Simulation summary

trigonal NaKAsH [P3m1] / PET-OMat-S (machine-learned potential) (remark: without LO-TO splitting) / top optical phonon: 1919 cm⁻¹
tetragonal cadmium gallium oxide [P-42m] / PBEsol / calculated smallest direct gap: 1.421 eV [expt.: CdGa2O4 (Fd-3m): band gap 3.5 eV (powder, diffuse reflectance)]
rhombohedral SrBaPBr [R3m] / PBEsol / bulk modulus: 30 GPa
Sr3PbSe4 [P4/mmm], -1% biaxial strain in the (001) plane / SevenNet-0+D3(BJ) (machine-learned potential) / volume: 29.3 Å³ per atom
kesterite Cu2CdGeS4 [I-4] / PBEsol / elastic constant C33: 105.1 GPa / elastic constant C44: 40.85 GPa / highest zone-centre vibration of the computed cell: 350.8 cm⁻¹ / Poisson's ratio (Hill average): 0.334 / longitudinal speed of sound in a polycrystal: 5.020 km/s / transverse speed of sound in a polycrystal: 2.504 km/s
monoclinic In2SSe2 [Cc] / r2SCAN / calculated band gap: 1.40 eV
tetragonal Al2BaTe4 [I422] / PBEsol / volume: 34.0 Å³ per atom [expt.: Al2BaTe4 (P4/nbm): volume 34.77 Å³/atom (diffraction)]
trigonal W2TaS2Se4 [P3m1] / RPA@r2SCAN / energy of formation: -0.61 eV per atom